Computed values

| Compound | Symmetry | System | Theory | Remark | Volume per atom [Å^3/atom] | experimental value |
|---|---|---|---|---|---|---|
| ordered Zn0.25Cd0.75AsP | P1 | - | DFT-LDA | - | 21.7 | - |
| MgAu2SiSe4 | I-42m | - | vdW-DF-cx | - | 25.5 | - |
| AlB3P4 | Cm | +0.8% isotropic strain within the (010) plane | r2SCAN meta-GGA | - | 13.9 | - |
| Ti4AlN2S | P-6m2 | - | DFT-LDA | - | 12.1 | - |
| WCu3 | Pmm2 | - | MACE-MPA-0 (machine-learned potential) | - | 13.1 | - |
| HgCdSTe | R3m | - | DFT (PBEsol) | - | 29.5 | - |
| V-Ta compound VTa4 | R-3m | - | r2SCAN+SOC | - | 17.1 | - |
| NiAg2Si | I-4m2 | - | r2SCAN meta-GGA | doubtful: it relaxed to a cell whose proportions differ from the given one's by over 8% | 14.4 | - |
| Zn4Hg2Se4TeS | Cm | - | DFT (PBEsol) | - | 24.7 | - |
| LiHSe | Cc | - | r2SCAN meta-GGA | - | 18.2 | - |
| Ca2Au3Si (calcium gold silicide) | R-3m | - | MACE-MPA-0 (machine-learned potential) | - | 20.5 | - |
| Zn3Se2Te | Imm2 | - | SevenNet-0 (machine-learned potential) | - | 25.5 | - |
| Ta2Si (tantalum silicide) | I4/mcm | +3% isotropic strain within the (001) plane | r2SCAN meta-GGA | - | 16.6 | - |
| FeCo4Al3 | P4/mmm | - | MACE-MPA-0 (machine-learned potential) | - | 11.6 | - |
| CsYIn2Br5Cl | P1 | - | HSE06 hybrid DFT | - | 41.8 | - |
| PdNiP (palladium nickel phosphide) | P-62m | - | HSE06 hybrid DFT | - | 12.3 | - |
| Mg-Pd-Ga compound MgPdGa | I4mm | - | MACE-MPA-0 (machine-learned potential) | - | 16.3 | - |
| Mg-Sc-Hf compound Mg3Sc4Hf | P4/mmm | - | PET-OMat-S (machine-learned potential) | - | 23.5 | - |
| V-Cu-Pd compound V2Cu5Pd | C222 | - | r2SCAN meta-GGA | not the ground state | 12.8 | - |
| Ti4Zr4Bi3Sb | Amm2 | - | HSEsol | - | 21.0 | - |
| ordered Cs2AgTa0.5Nb0.5Se4 | F222 | - | PET-MAD-S 1.6 (machine-learned potential) | - | 35.7 | - |
| Ag-Sn compound Ag5Sn | P-62m | +1% isotropic strain within the (0001) plane | r2SCAN meta-GGA | - | 18.5 | - |
| Ru-Sn compound RuSn2 | I4/mcm | -2% isotropic strain within the (110) plane | BEEF-vdW | - | 19.8 | unstrained RuSn2 (I4/mcm): volume = 19.37 Å³/atom (diffraction) |
| Ge3C | Imm2 | - | HSE06 hybrid DFT | - | 17.1 | - |
| KGaSe3 (potassium gallium selenide) | Cmc21 | - | HSE06 hybrid DFT | - | 27.5 | - |
| Hf2CuGa | Amm2 | - | r2SCAN meta-GGA | - | 17.7 | - |
| Al2O3 (aluminum oxide) | R3m | +1.2% isotropic strain within the (10-10) plane | rMS-RPBEl | - | 9.4 | unstrained Al2O3 (R-3c): volume = 8.48 Å³/atom (diffraction) |
| Sb2Te3 | P-3m1 | - | r2SCAN+rVV10 | - | 33.5 | Sb2Te3 (R-3m): volume = 31.97 Å³/atom (302 K, diffraction) |
| Sc2ZrN3 (scandium zirconium nitride) | P-3m1 | - | DFT (PBEsol) | - | 11.3 | - |
| KAgTe (potassium silver telluride) | P-6m2 | - | DFT-LDA | - | 29.7 | - |
| Mo-Cu-Al compound MoCu2Al | Cmmm | - | r2SCAN+rVV10 | - | 13.0 | - |
| Ga2NSb | Pmc21 | +1.2% uniaxial strain along [100] | r2SCAN meta-GGA | - | 18.8 | - |